Calculated properties

Calculations on TaFeCaPbO6 [F-43m] with PBE (remark: doubtful) yield a magnetic moment of 0.10 μB/atom. With PBE, we obtain for Hg2Pb2Se3Te [Pm] (remark: doubtful) a hole mass (harmonic mean over directions) of 0.838 m_e. With PBEsol, we obtain for ordered Ge0.25Si0.75O2 [P321] (+2% biaxial strain in the (0001) plane, other dimensions held) a mean distance to the nearest neighbour of 1.638 Å and a shortest distance from O to its first shell of neighbours of 1.622 Å. Calculations on Ti2Sc2O7 [C2/m] (+1.5% uniaxial strain along [100], other dimensions held) with PBEsol yield a lowest optical phonon at the zone centre (negative if imaginary) of 104.5 cm⁻¹, a mean electronic relative permittivity of 4.668 and a long-wavelength refractive index (mean over directions) of 2.161. With PET-OMat-S (machine-learned potential), we obtain for Pb2HfZrS6 [Pmm2] a lowest optical phonon at the zone centre (negative if imaginary) of -32.93 cm⁻¹. Calculations on cuprite (Cu2O) with PBE+D3 yield a volume of 12.9 Å³/atom. Experimentally, it has a volume of 12.97 Å³/atom (diffraction). With PBE, we obtain for SrBaF2Cl2 [Imma] (+1% uniaxial strain along [010]) a longest distance from Ba to its first shell of neighbours of 2.681 Å and a mean transverse strain of -0.314 %. With PBEsol+D3(BJ), we obtain for trigonal Se (-2.25% uniaxial strain along [11-20]) (remark: doubtful: it relaxed to a cell whose proportions differ from the given one's by over 8%) an energy relative to the unstrained cell of 1.824 meV/atom and a uniaxial stress, positive in tension of -1.004 GPa. Calculations on Ga3In3S2Se4 [Cm] with GLLB-SC yield a hole mass (harmonic mean over directions) of 0.369 m_e. Calculations on WS2 [P63/mmc] (+3% biaxial strain in the (0001) plane) with PBE+D3(BJ) yield a lattice constant a of 3.249 Å, a lattice constant c of 12.03 Å, a density of 7.490 g/cm³, a mean distance to the nearest neighbour of 2.428 Å, a shortest distance from S to its first shell of neighbours of 2.428 Å and a longest distance from S to its first shell of neighbours of 2.428 Å. Measurements on unstrained WS2 (tungstenite, P63/mmc) find a = 3.154, c = 12.362 Å and a density of 7.75 g/cm³. With LDA, we obtain for a sheet of Al4N3Cl3 a mean distance to the nearest neighbour of 1.906 Å, a height between the outermost atoms of 5.484 Å, a lattice constant a of 3.166 Å, a lattice constant b of 15.57 Å and a mean distance from the Al site to its first shell of neighbours of 1.868 Å. With PET-OMAD-S (machine-learned potential), we obtain for L12 Co3Nb (-2% biaxial strain in the (001) plane) an energy relative to the unstrained cell of 10.51 meV/atom and a mean in-plane stress, positive in tension of -7.409 GPa. Calculations on GaAl5N3As3 [P3m1] with r²SCAN yield a bulk modulus of 108 GPa. With PBE, we obtain for SnNi2Au [Ama2] a volume of 15.5 Å³/atom. Calculations on Fe3MnGe8 [C222] (+1% uniaxial strain along [010]) with LDA yield a density of states within about 0.4 eV of the Fermi level of 0.589 states/eV per atom, a spin polarisation near the Fermi level of -19.85 %, a largest spin moment on one atom of 1.162 μB, an energy relative to the unstrained cell of 1.045 meV/atom and a uniaxial stress, positive in tension of 2.534 GPa. With optB88-vdW, we obtain for a sheet of AlTaSe2Te2 (remark: doubtful) a work function of 4.99 eV.